Formula  Symmetry  Case  Method  Remark  Result  expt.
indium antimonide  -  ε_[110] = +2.4%, uniaxial  DFT (PBEsol)  without LO-TO splitting  highest Γ-point phonon frequency 174 cm-1  unstrained InSb (zincblende, F-43m): highest zone-centre phonon 179.6 cm⁻¹ (300 K, polarized micro-Raman)
Li2SiS3  Cc, #9  -  DFT (r2SCAN)  -  conduction-band effective mass 0.48 m0  -
GaAl3P2Sb2  P-4m2  +2% uniaxial strain along [001]  DFT (r2SCAN)  -  frequency of the lowest Γ-point optical mode (negative values denote imaginary frequencies) 58.38 cm-1  -
Fr2RbH3  I4/mmm, #139  under biaxial strain of -1% in the (100) plane  HSEsol+SOC  -  calculated bandgap energy 2.83 eV  -
Li3AgGe2O6  P21, #4  -  DFT (PBEsol)  doubtful: the cell and its end members may not have kept one structure  formation energy referenced to the P212121 phases of Ag2GeO3 and Li2GeO3 10.91 meV/atom  -
tin sesquioxide  P21/c, #14  -  LAK  doubtful: it includes the strain energy of another functional's geometry  enthalpy of formation -1.69 eV/atom  -
BaBi2S6  P-31m  -  hybrid DFT (HSE06)  -  enthalpy of formation -0.32 eV/atom  -
Ni2AuIn  P4/mmm  on the lattice of Pd2AuIn  optPBE-vdW  -  magnetization M 0.00 Bohr magnetons per atom  -
boron sulfide  Cmc21, #36  +1% uniaxial deformation along [100], cell otherwise fixed  DFT (r2SCAN)  -  average nearest-neighbor distance 1.901 Å; minimum first-shell coordination distance d_min of B 1.872 Å; distance from B to its farthest first-shell neighbor 1.986 Å  -
NbRu4Zn2Ge  P4/mmm, #123  -  hybrid DFT (HSE06)  -  density of states N(E) averaged over approximately E_F ± 0.2 eV 0.466 states/eV per atom  -
ordered Cd0.25Hg0.75Te  I-42m, #121  +6.75% shear, axes [001] and [110]  optPBE-vdW  -  E(ε) − E(0) 8.703 meV/atom; shear stress τ 1.114 GPa  -
CdSe  Fm-3m  +2% biaxial strain in the (001) plane  HSE12  -  frequency of the lowest Γ-point optical mode (negative values denote imaginary frequencies) 39.92 cm-1  -